Computed values

| Formula | Symmetry | Case | Method | Atomic volume [A^3/atom] | experiment |
|---|---|---|---|---|---|
| Na2LiAs9 | C2/m | - | GGA-PBEsol | 21.1 | - |
| Cu2SnTe3 | Imm2 | at 4.5 GPa | GGA-PBEsol | 26.1 | - |
| AlGaInN3 | P3m1 | +2% strain applied along the [0001] axis | r²SCAN | 12.6 | - |
| CuPtRhTa | F-43m | - | OFR2 | 14.5 | - |
| FeSi-type RuSi | P213 | - | CHGNet 0.3.0 (machine-learned potential) | 13.1 | - |
| In3Ni3Rh3ScY2 | Imm2 | - | GGA-PBEsol | 16.6 | - |
| Ca3SiO | Imma | -1% biaxial strain in the (001) plane | r2SCAN+D3(BJ) | 20.1 | unstrained Ca3SiO (Pnma): volume = 20.98 Å³/atom (diffraction) |
| WRh3 | I4/mmm | at 5 GPa | GGA-PBEsol | 13.7 | WRh3 (P63/mmc) at ambient pressure: volume = 14.00 Å³/atom (diffraction) |
| Li3H3N2 | Pm | - | PET-OMat-S (machine-learned potential) | 8.3 | - |
| LiGeP | R3m | - | GGA-PBEsol | 18.5 | - |
| AlPtCaSr | R3m | - | r²SCAN | 31.7 | - |
| NiRu5 | P-6m2 | 10 GPa | r2SCAN+rVV10 | 12.6 | - |